First-principles data

* TlSe-type InGaSe2 (space group I4/mcm): LDA (remark: doubtful) lowest optical phonon frequency at Γ (imaginary shown as negative) -43.36 cm⁻¹
* Ni2SiO4 (space group Fd-3m), -0.8% biaxial strain in the (110) plane: rigid-ion Morse (force field) atomic volume 9 Å^3/atom [lab value: unstrained Ni2SiO4 (Fd-3m): volume 9.30 Å³/atom (296 K, diffraction)]
* BaCuGaPd (space group R3m), (0001) biaxial strain, ε = -3%: HSE06 atomic volume 23 Å^3/atom
* BaCaS2 (space group R-3m): PET-OMat-S (machine-learned potential) atomic volume 28 Å^3/atom
* ClI3Mg2 (space group Pm): HSE06+D3 atomic volume 33 Å^3/atom
* Ba2Zn3 (space group Immm), in the unit cell of Ca2Zn3: PBEsol density of states within about 0.2 eV of the Fermi energy 0.553 states/eV per atom, polarization-averaged intraband plasma energy 4.188 eV, mean ρ_0 × λ over crystal directions 15.96 10⁻¹⁶ Ω m²
* BrClH2O2PbSr (space group Cm), +2% uniaxial strain parallel to [100]: PBEsol computed band-gap energy 3.2 eV
* TiAgZnGa (space group P4mm): HSE06 computed band-gap energy 0.0 eV
* AlCuSeTe (space group I212121): LDA atomic volume 23 Å^3/atom
* BiS3SeTl2Y (space group Pm): r2SCAN formation enthalpy -1.1 eV/atom
* Cu2NiPt (space group P4/mmm): PBEsol K_0 214 GPa
* Ta5Pt (space group C2/m), +0.75% biaxial strain in the (100) plane: EAM (force field) (remark: without LO-TO splitting) highest phonon wavenumber at q = 0 (without LO–TO splitting) 160 cm⁻¹
* AlAs2Ga3N2 (space group Cm): PBEsol density of states within about 0.2 eV of the Fermi energy 0.134 states/eV per atom
* AlAsGa2N2 (space group P3m1), at p = 6 GPa: SG4 density of states within about 0.4 eV of the Fermi energy 0.166 states/eV per atom
* La2InSbTe6 (space group Cm): r²SCAN+D3(BJ)-ATM atomic volume 37 Å^3/atom
* Cd2Mg3ZnO6 (space group P1): r2SCAN static dielectric constant 8